DFT results

Calculations on LaGaSn [P3m1] with r²SCAN yield a net magnetization of 0.00 μ_B/atom.
Calculations on MgRu₂S₃ [#139] with r²SCAN yield a modulus of rigidity of 32 GPa and a Young's modulus of elasticity of 81 GPa.
Calculations on CsCu3Co4Ge2O12 [P321] (no spin) with r²SCAN+U yield a density ρ of 5.53 g/cc.
Calculations on chalcopyrite AgAlS₂ with HSE06 yield a theoretical direct gap E_g^dir of 3.16 eV, a theoretical E_g (with SOC) of 3.13 eV, a density ρ of 3.86 g/cc and a formation energy with respect to competing phases of -93 meV per atom. In the lab, AgAlS2 (I-42d) shows a band gap of 3.13 eV (chalcopyrite) and a density of 3.93 g/cm³ (chalcopyrite, 298 K).
Calculations on ZrNbGaGe₃(001) surface [#5] with r²SCAN yield a surface energy per unit area of 1.64 J/m^2.
With HSE06, we obtain for CuZn₂AlS₄ [#82] an average volume per atom of 19.3 Å³/atom.
With r²SCAN, we obtain for Re₁₀OsC₃N₂ [#187] an average volume per atom of 11.7 Å³/atom.
Calculations on Ti₃B₁₆O₆N₁₆ [#147] with r²SCAN yield an average volume per atom of 10.0 Å³/atom.
Calculations on MgSiO₃ [#12] with PBEsol yield an average volume per atom of 10.0 Å³/atom. Experimentally, MgSiO3 (Pbca) has a volume of 10.41 Å³/atom (diffraction).
With r²SCAN, we obtain for BeSiB₂P₄(211) surface [#82] a surface energy per unit area of 1.51 J/m^2.
Calculations on Ba₂BiInSe₅ [#36] with HSE06 yield a theoretical direct gap E_g^dir of 2.08 eV and a theoretical E_g (with SOC) of 1.64 eV. When Ba2BiInSe5 (Cmc21) is measured, the optical gap is 1.4 eV (powder, 298 K, diffuse reflectance).
With r²SCAN, against HSE06's band edges, we obtain for interstitial H in CaNb2O6 [Pnma] a donor transition level below the conduction band minimum of 0.42 eV, an acceptor ionization energy of 4.39 eV, an ionisation energy of the defect's deepest level with respect to the closer band edge of 0.42 eV and a H⁺ interstitial formation energy at the top of the valence band (chemical potential from H₂ gas) of -2.98 eV.
Calculations on Co₂ZnGa₄Ge(111) surface [#6] with RPBE yield a DFT (RPBE) adsorption energy for H* of -0.24 eV.
With r²SCAN+rVV10, we obtain for KEuSi [#63] an average volume per atom of 38.0 Å³/atom.
With HSE06, we obtain for CaMgMo₆Se₈ [#2] a theoretical direct gap E_g^dir of 1.92 eV and a theoretical E_g (with SOC) of 1.80 eV.
Calculations on Ti2BO [I41/amd] with r²SCAN yield an average volume per atom of 10.0 Å³/atom.